Simulation summary

1. antiperovskite Ti3InN: HISS calculated band gap 0.0 eV
2. rhombohedral magnesium zinc selenide (Mg2Zn3Se5) (R3m, #160): PET-MAD-S 1.6 (machine-learned potential) bulk modulus B 54 GPa
3. Sc2NiIr (Cmmm): r2SCAN+rVV10 calculated band gap 0.0 eV
4. cubic thallium zinc fluoride (TlZnF3) (Pm-3m, #221): PBEsol (remark: doubtful) harmonic average of the effective mass of holes over crystal directions 1.668 m_e
5. cubic Re-Ga compound Re3Ga (Fm-3m, #225): r2SCAN-L volume per atom 15 Å³ per atom
6. In2S2BrI (Cm): PET-OMat-S+D3(BJ) (machine-learned potential) VRH shear modulus G 8.80 GPa, Hill-averaged Young's modulus 22.90 GPa, Poisson's ratio from the Hill-averaged bulk and shear moduli 0.302
7. Ta2Nb7 (C2/m): optB88-vdW DOS within ~0.2 eV of EF 1.500 states/eV per atom
8. tetragonal Hf-Ti-Ni compound Hf2TiNi (P4mm, #99): PBEsol DOS within ~0.2 eV of EF 0.964 states/eV per atom, mean Fermi velocity ⟨vF⟩ 2.621 10⁵ m/s, VRH shear modulus G 54.40 GPa, Hill-averaged Young's modulus 143.7 GPa, elastic constant C11 222.1 GPa, elastic constant C12 76.29 GPa
9. Rb2TeBr4I2 (I4/m): HISS Debye temperature (elastic) 95.23 K
10. hexagonal calcium telluride (CaTe) (P63/mmc, #194), optimized at 1.5 GPa, initially NiAs-type: LDA ε∞ (isotropic average) 6.916, mean long-wavelength refractive index 2.630, signed birefringence (nε − nω) -0.004
11. L21 TiFe2Sn, +3.6% shear, axes [001] and [110]: PBEsol+SOC DOS within ~0.2 eV of EF 0.268 states/eV per atom, mean Fermi velocity ⟨vF⟩ 1.529 10⁵ m/s
12. trigonal Ta-W-Nb compound TaW4Nb (P-3m1, #164): r²SCAN crystal density 16.97 g cm⁻³, mean NN distance 2.768 Å, cell length a 4.527 Å, c-axis lattice parameter 5.564 Å, ⟨d⟩ from the Nb site to its 8 NNs 2.780 Å
13. orthorhombic Co-Ni-Ag-Ir compound CoNiAgIr (Pmm2, #25): HSE06 formation enthalpy 0.1 eV per atom
14. trigonal Hf-V-Rh compound HfV2Rh9 (P-3m1, #164), (0001) plane strained biaxially by +1.6%: MACE-MPA-0 (machine-learned potential) total energy per atom referenced to zero strain 10.90 meV per atom, mean in-plane stress (negative in compression) 7.263 GPa
15. monoclinic K2ScSbTe3S (Pm, #6): r²SCAN shortest Sb–neighbor distance in the first coordination shell 2.897 Å, longest center-to-vertex distance in the Sb coordination polyhedron 3.200 Å
16. Cd4Zn2SeS3Te2 (C2), -1.5% biaxial strain in the (001) plane: MACE-MPA-0 (machine-learned potential) volume per atom 27 Å³ per atom
17. chalcopyrite AgTlSe2: PET-OMAD-S (machine-learned potential) volume per atom 28 Å³ per atom [observed: AgTlSe2 (P-31m): volume 28.01 Å³/atom (diffraction)]
18. tetragonal LiBSe2 (I-42d, #122): r²SCAN harmonic average of the effective mass of holes over crystal directions 0.390 m_e
19. tetragonal Cs2SeF4Cl2 (I4/m, #87): SG4 harmonic average of the effective mass of holes over crystal directions 3.811 m_e
20. Bi4Se4IBr2Cl (Cm): HSE06+D3(BJ) conduction-band effective mass 0.27 m_e
21. triclinic CrBr2Cl (P1, #1): GAM (remark: doubtful) conduction-band effective mass 3.17 m_e
22. orthorhombic Sc-Ir-Ag compound Sc3Ir2Ag (Cmmm, #65): LDA DOS within ~0.2 eV of EF 0.536 states/eV per atom
23. tetragonal yttrium nickel mercury germanide (YNiHgGe2) (I-4m2, #119), (001) plane strained biaxially by +1.5%: r²SCAN ε⊥ (normal to the (001) plane) -1.533 %
24. BaAg3Pb (Fmm2): r²SCAN cell length a 7.198 Å, b-axis lattice constant 7.222 Å, c-axis lattice parameter 10.41 Å, crystal density 8.203 g cm⁻³, mean NN distance 2.965 Å, average distance between Pb and its 5 nearest neighbours 2.837 Å
25. stannite-type Cu2CdGeTe4, -0.8% uniaxial deformation along [001]: evGW@r2SCAN calculated band gap 0.3 eV
26. rhombohedral niobium sulfide (NbS2) (R-3m, #166): r2SCAN+rVV10 volume per atom 20 Å³ per atom
27. tetragonal silver copper aluminum telluride (AgCuAl2Te4) (I-42m, #121): r²SCAN crystal density 5.273 g cm⁻³, mean NN distance 2.618 Å, cell length a 6.094 Å, c-axis lattice parameter 12.48 Å, ⟨d⟩ from the Te site to its 4 NNs 2.662 Å
28. cubic platinum zinc nitride (Pt6Zn2N) (Fm-3m, #225): HSE06 calculated band gap 0.0 eV
29. RbHgScF6 (P312), +1.2% uniaxial strain along [11-20]: PET-OMat-S+D3(BJ) (machine-learned potential) volume per atom 19 Å³ per atom
30. tetragonal lithium mercury telluride (Li2HgTe2) (I4/mmm, #139): PBEsol (remark: doubtful: the gap is so narrow that the bands may be crossed or inverted) calculated direct band gap 0.389 eV
31. hexagonal BI3 (P63/m, #176): HSE06+D3 (remark: without LO-TO splitting) top zone-centre optical mode 707 cm-1
32. trigonal mercury zinc selenide (HgZn5Se6) (P3m1, #156): PET-MAD-S 1.6+D3(BJ) (machine-learned potential) (remark: without LO-TO splitting) top zone-centre optical mode 243 cm-1